Computed values

2H-WSSe (P63mc) (+1.5% shear strain between [1-100] and [11-20]) was studied in GFN1-xTB (tight binding), where its lowest optical-branch frequency at the BZ center (negative for an imaginary mode) equals 23.12 1/cm. Within MACE-MPA-0 (machine-learned potential), CaAgAs (P63/mmc) is found to have a ΔH_f of -0.7 eV per atom. Within SevenNet-l3i5 (machine-learned potential), Nb2CN (Pmm2) (ε_biax = +1% in the (100) plane) is found to have a cell volume per atom of 12 Å^3/atom. Within DFT (PBE), CuNiCl4 (Cmmm) (at the lattice parameters of CuFeCl4) is found to have a magnetic moment of 0.2 μ_B/atom. Within HSE06@PBE, Hf5S2Se8 (P-3m1) (+3% biaxial strain in the (0001) plane) is found to have a computed minimum vertical band gap of 2.053 eV. Within DFT (PBEsol), AgIn5Te8 (C2) (remark: doubtful: the gap is so narrow that the bands may be crossed or inverted) is found to have a computed band gap of 0.1 eV. Experiment gives AgIn5Te8 (alloy, I-42m) a band gap of 0.99 eV (UV-vis absorption). Within DFT (PBEsol), Fe3O4 (ferrosoferric oxide) (Fd-3m) (ε_biax = +1.6% in the (110) plane) (remark: not the ground state) is found to have a magnetic moment of 0.9 μ_B/atom. In experiments on unstrained Fe3O4 (magnetite, Fd-3m), the saturation moment per atom is 0.586 μB (0 K). Pb2ZrHfO6 (Pmm2) was studied in MACE-MPA-0+D3(BJ) (machine-learned potential), where its cell volume per atom equals 15 Å^3/atom. Within LDA+U, LiFePO4 (lithium ferrophosphate) (I-4) is found to have a magnetic moment of 0.6 μ_B/atom. Experimentally, LiFePO4 (orthorhombic olivine, Pnma) has a saturation moment per atom of 0.6286 μB (single crystal, in a saturating field, 5 K, pulsed-field magnetization). Within MACE-MPA-0 (machine-learned potential), CdZn3S4 (P3m1) (sheared by +4.5% between the [0001] and [11-20] axes) is found to have an energy relative to the unstrained structure of 2.866 meV/atom and a tangential stress of 0.942 GPa. Within PBE+D3(BJ), GaVTe4 (P-6m2) (remark: doubtful: the cell's symmetry or starting geometry may have kept it from a lower structure) is found to have a DOS near E_F (about ±0.2 eV) of 0.643 states/eV per atom, a spin polarization near the Fermi level of -7.83 % and a largest local spin magnetic moment μ_spin of 0.849 μB. Within MS2, SiGe (C2/c) (1.5 GPa) (remark: doubtful) is found to have an average electron effective mass of 0.26 mₑ. Within MACE-MPA-0 (machine-learned potential), Ga4Al2PAs5 (P3m1) is found to have a stiffness matrix element C44 of 29.47 GPa, a ν_VRH of 0.299, a Vickers hardness (empirical model) of 5.350 GPa, a longitudinal sound velocity v_l (polycrystalline) of 5.295 km/s, a shear sound speed (polycrystalline) of 2.834 km/s and a θ_D from the mean sound velocity of 330.6 K. Within r2SCAN+rVV10, MoReTe4 (P-6m2) is found to have a DOS near E_F (about ±0.2 eV) of 0.333 states/eV per atom, a spin polarization near the Fermi level of 74.46 % and a largest local spin magnetic moment μ_spin of 1.018 μB. Ag (metallic silver) (Im-3m) was studied in DFT (PBEsol), where its mean Fermi speed equals 13.91 10⁵ m/s, its stiffness matrix element C11 equals 111.9 GPa, its stiffness matrix element C12 equals 119.6 GPa and its stiffness matrix element C44 equals 75.25 GPa. Within DFT-LDA, AlB2Sb3 (P-6m2) is found to have a ΔH_f of 0.5 eV per atom. Within DFT-LDA, Pb4Sn2Nb2O13 (Imm2) is found to have a m_h* (harmonic average over directions) of 1.133 mₑ. Fe2MnPtNi4 (Pmm2) was studied in PET-OMat-S (machine-learned potential) (remark: not the ground state), where its ΔH_f equals -0.1 eV per atom. Within DFT (PBE), Ni2Ag3Cu2Ga (Pmmm) ((001) in-plane biaxial strain of -3%, no out-of-plane cell relaxation) (remark: doubtful) is found to have an energy relative to the unstrained structure of 25.21 meV/atom and an average in-plane stress (σ_xx + σ_yy)/2 (tensile > 0) of -9.396 GPa. Within DFT (PBEsol), rutile germanium oxide is found to have an average electron effective mass of 0.23 mₑ. Within WC, CoCuAl (Fmmm) is found to have a DOS near E_F (about ±0.2 eV) of 0.565 states/eV per atom, a spin polarization near the Fermi level of -51.61 % and a largest local spin magnetic moment μ_spin of 1.201 μB. W2MoGeSi5 (Cm) (+1.5% [001] uniaxial strain) was studied in DFT (PBE), where its DOS near E_F (about ±0.2 eV) equals 0.116 states/eV per atom, its energy relative to the unstrained structure equals 3.242 meV/atom and its uniaxial normal stress (compression negative) equals 4.991 GPa. Ca2TiZrO6 (P4/mmm) was studied in hybrid DFT (HSE06), where its computed band gap equals 3.9 eV. Within HSE03, BaSrHfTiO6 (Pmmm) ((100) in-plane biaxial strain of +2%, no out-of-plane cell relaxation) is found to have a computed band gap of 3.5 eV. Within DFT (PBEsol), HfSi3CGe3 (Pmm2) is found to have a cell volume per atom of 19 Å^3/atom. Within PET-OMat-S (machine-learned potential), Th2BiN2 (I4/mmm) (2 GPa) is found to have a cell volume per atom of 23 Å^3/atom. Experiment gives Th2BiN2 (I4/mmm) at ambient pressure a volume of 22.62 Å³/atom (diffraction). A sheet of Bi3Sb3SeS2Te6 (-0.8% biaxial strain in its plane) was studied in HSE06@PBE, where its computed band gap equals 1.3 eV. SnBi (I-4m2) (ε_biax = +3.6% in the (100) plane) was studied in PET-OMat-S (machine-learned potential), where its energy relative to the unstrained structure equals 9.611 meV/atom and its average in-plane stress (σ_xx + σ_yy)/2 (tensile > 0) equals 1.421 GPa. Within PBEsol+D3(BJ), Ga2TeSe (P-3m1) (ε_biax = +3.6% in the (0001) plane) is found to have an energy relative to the unstrained structure of 18.77 meV/atom and an average in-plane stress (σ_xx + σ_yy)/2 (tensile > 0) of 2.988 GPa. Within DFT-LDA, AlGaO3 (R3c) (-0.5% [0001] uniaxial strain) is found to have a cell volume per atom of 9 Å^3/atom. Li2CoGeO4 (P2/m) was studied in DFT (PBE), where its magnetic moment equals 0.4 μ_B/atom. Within DFT (PBEsol), NbCoB (P-62m) is found to have a DOS near E_F (about ±0.2 eV) of 0.872 states/eV per atom.